Computed values

formula  space group  case  theory  remark  result  experiment
zinc metatitanate (ZnTiO3)  Pnma  -  PBEsol  -  bulk elastic modulus 210 GPa  -
Cu2BeSiS4  Ama2  -  HISS  doubtful: it includes the strain energy of another functional's geometry  energy relative to the ordered I-42m structure 0.695 meV per atom  -
Sm2O2Se  P-3m1  -  PBEsol  -  net magnetization 2.00 Bohr magnetons per atom  -
Ti2CN  C2/m  under uniaxial strain of -3% in the [100] direction  CHGNet 0.3.0 (machine-learned potential)  -  volume per atom 9.8 Å³ per atom  -
NbFePb2O6  Fm-3m  under uniaxial strain of +0.8% in the [110] direction  HSE06  not the ground state  calculated VBM–CBM gap 2.51 eV  unstrained PbFe0.5Nb0.5O3 (perovskite, Cm): band gap 2.67 eV (ceramic)
potassium hexaboride (KB6)  Pm-3m  -  PBEsol  -  Poisson's ratio from the Hill-averaged bulk and shear moduli 0.202; polycrystalline longitudinal sound velocity 10.85 km s⁻¹; shear sound speed (polycrystalline) 6.627 km s⁻¹; Debye temperature from elastic wave velocities 991.6 K  -
HfAu2Se3  C2/m  -  PBEsol  -  volume per atom 22.8 Å³ per atom  -
BaAu2SiS3Se  C2  C2 order with 50% unlike pairs  HSE06  -  ρ_calc 5.910 g/cm3; average nearest-neighbor distance 2.350 Å; a-axis length 10.35 Å; cell parameter along the b axis 8.005 Å; unit cell dimension c 10.27 Å; lattice angle β of the conventional cell 103.8 °  -
Co2La  Fd-3m  spin-restricted  PBEsol  -  a-axis length 7.129 Å; ρ_calc 9.415 g/cm3; average nearest-neighbor distance 2.666 Å  Co2La (Fd-3m): a = 7.449 Å
Pb3Zn4Se3Te4  R3m  -  r2SCAN  doubtful: the gap is so narrow that the bands may be crossed or inverted  calculated VBM–CBM gap 0.14 eV  -
GaSc3La2N6  Pm  cell parameters taken from Y2Sc3GaN6  evGW@r2SCAN  -  calculated VBM–CBM gap 0.47 eV  -
C5H5BrClN  Pca2_1  at 1 GPa  HSE06+D3(BJ)  -  volume per atom 11.6 Å³ per atom  C5H5BrClN (Pca21) at ambient pressure: volume 12.89 Å³/atom (297 K, diffraction)
Cd3Fe4Ge  P4/mmm  cell parameters taken from Fe4Al3Ge  optB86b-vdW  -  mean density of states in a window of roughly ±0.2 eV centred on EF 0.867 states/eV per atom; degree of spin polarisation around EF -55.75 %; largest single-site spin moment (m_max) 1.771 μB  -
CoIrZr2  R-3m  cell parameters taken from Ti2IrCo  HSE06  -  calculated VBM–CBM gap 0.00 eV  -
Pd2Zr2La  I4/mmm  -  r2SCAN  -  ρ_calc 7.501 g/cm3; average nearest-neighbor distance 2.868 Å; a-axis length 4.678 Å; unit cell dimension c 10.81 Å; ⟨dNN⟩ (Pd site, 5-fold coordination) 2.701 Å  -
PbCuHf  P6_3/mmc  -  LDA  doubtful  mean density of states in a window of roughly ±0.2 eV centred on EF 0.352 states/eV per atom  -